First-principles data

According to r2SCAN, Sn2GePb5 (Pm) (ε_biax = +3% in the (001) plane) (remark: without LO-TO splitting) has a highest-frequency Γ mode without LO–TO splitting of 166 cm^-1.
According to SevenNet-0 (machine-learned potential), SrRhGe3 (I4mm) (at 2.5 GPa) (remark: without LO-TO splitting) has a highest-frequency Γ mode without LO–TO splitting of 218 cm^-1.
According to HSE06, Rb2LiBi (Cmcm) (ε_biax = +2% in the (001) plane) (remark: without LO-TO splitting) has a highest-frequency Γ mode without LO–TO splitting of 403 cm^-1.
According to HSE06, RhPd2Sn (P4/mmm) (using the RhNi2Sn cell parameters) (remark: without LO-TO splitting) has a highest-frequency Γ mode without LO–TO splitting of 291 cm^-1.
According to MACE-MPA-0 (machine-learned potential), Ba2IrZnN (P4/mmm) (ε_[110] = -1%, uniaxial) (remark: without LO-TO splitting) has a highest-frequency Γ mode without LO–TO splitting of 450 cm^-1.
According to r2SCAN, BaPtWO6 (P312) (remark: without LO-TO splitting) has a highest-frequency Γ mode without LO–TO splitting of 762 cm^-1.
At the r2SCAN level, Rb2ZrCl6 (R-3) (remark: without LO-TO splitting) shows a highest-frequency Γ mode without LO–TO splitting of 328 cm^-1.
According to r2SCAN, wurtzite ZnTe (remark: without LO-TO splitting) has a highest-frequency Γ mode without LO–TO splitting of 177 cm^-1. When ZnTe (F-43m) is measured, the highest zone-centre phonon is 176.8 cm⁻¹ (inelastic neutron scattering at room temperature).
At the r2SCAN+D4 level, MgCd2ZnS4 (Pm) (remark: without LO-TO splitting) shows a highest-frequency Γ mode without LO–TO splitting of 344 cm^-1.
According to r2SCAN, BaCaTiSe4 (P4/nbm) (remark: without LO-TO splitting) has a highest-frequency Γ mode without LO–TO splitting of 363 cm^-1.
According to r2SCAN, MgCdSeS (Pmm2) (-2.25% biaxial strain in the (001) plane, other dimensions held) (remark: without LO-TO splitting) has a highest-frequency Γ mode without LO–TO splitting of 290 cm^-1.
At the MACE-MPA-0 (machine-learned potential) level, CuFeI4 (I-4) (remark: not the ground state; without LO-TO splitting) shows a highest-frequency Γ mode without LO–TO splitting of 199 cm^-1.
According to r2SCAN, CoPdAs (F-43m) (using the RuPdAs cell parameters) (remark: doubtful: the cells may be in different spin or electronic states, so their differences needn't come from the stated change; without LO-TO splitting) has a highest-frequency Γ mode without LO–TO splitting of 214 cm^-1.
At the PBEsol level, Ir2CdGa (P4/mmm) (remark: without LO-TO splitting) shows a highest-frequency Γ mode without LO–TO splitting of 226 cm^-1.
According to PBEsol, Ba2GeSiN4 (I-4) (remark: without LO-TO splitting) has a highest-frequency Γ mode without LO–TO splitting of 858 cm^-1.
According to HSEsol, AgCuAl2 (I-4m2) (remark: without LO-TO splitting) has a highest-frequency Γ mode without LO–TO splitting of 316 cm^-1.
According to r2SCAN, Hf2PtAl3 (Cmmm) (remark: without LO-TO splitting) has a highest-frequency Γ mode without LO–TO splitting of 321 cm^-1.
At the HSE06 level, Si5C (P3m1) (ε_biax = +1.6% in the (0001) plane) (remark: without LO-TO splitting) shows a highest-frequency Γ mode without LO–TO splitting of 754 cm^-1.
At the MEAM (force field) level, Mn3FeNi2 (P4/mmm) (ε_biax = +3% in the (110) plane) (remark: without LO-TO splitting) shows a highest-frequency Γ mode without LO–TO splitting of 310 cm^-1.
At the SevenNet-l3i5 (machine-learned potential) level, LaCuGa2Al (Imm2) (remark: without LO-TO splitting) shows a highest-frequency Γ mode without LO–TO splitting of 272 cm^-1.
According to PBEsol, zinc-blende AlAs (F-43m) (remark: without LO-TO splitting) has a highest-frequency Γ mode without LO–TO splitting of 353 cm^-1. Experimentally, it has a highest zone-centre phonon of 363 cm⁻¹ (zinc blende, Raman).
According to HSE12, AgCuZnSiSe4 (I-4) (-1% biaxial strain in the (100) plane) (remark: without LO-TO splitting) has a highest-frequency Γ mode without LO–TO splitting of 424 cm^-1.
At the r2SCAN level, TiF3 (Pm-3m) (remark: without LO-TO splitting) shows a highest-frequency Γ mode without LO–TO splitting of 529 cm^-1.
According to PET-OMat-S+D3(BJ) (machine-learned potential), MgHgTe2 (P-4m2) (+1% biaxial strain in the (001) plane) (remark: without LO-TO splitting) has a highest-frequency Γ mode without LO–TO splitting of 252 cm^-1.
According to HSE06, PdCuIn2 (Fm-3m) (remark: without LO-TO splitting) has a highest-frequency Γ mode without LO–TO splitting of 138 cm^-1.
According to PBEsol, Ba3SiSe5 (I4/mcm) (remark: without LO-TO splitting) has a highest-frequency Γ mode without LO–TO splitting of 435 cm^-1.
According to r2SCAN+rVV10, Sn2PtSSe5 (P3m1) (at 2 GPa) (remark: without LO-TO splitting) has a highest-frequency Γ mode without LO–TO splitting of 313 cm^-1.
According to PBEsol, NbW2Si6 (C222) (remark: without LO-TO splitting) has a highest-frequency Γ mode without LO–TO splitting of 429 cm^-1.
At the PBEsol level, CdHg3ZnS5 (R3m) (at a pressure of 2 GPa) (remark: without LO-TO splitting) shows a highest-frequency Γ mode without LO–TO splitting of 331 cm^-1.
At the PBEsol level, Ruddlesden–Popper Sr3Ti2O7 (I4/mmm) (remark: without LO-TO splitting) shows a highest-frequency Γ mode without LO–TO splitting of 683 cm^-1.
According to PBEsol, Zr4GeSi (I422) (ε_biax = -1.5% in the (100) plane) (remark: without LO-TO splitting) has a highest-frequency Γ mode without LO–TO splitting of 336 cm^-1.
According to MACE-MPA-0 (machine-learned potential), CoSn4 (Ccce) (remark: without LO-TO splitting) has a highest-frequency Γ mode without LO–TO splitting of 190 cm^-1.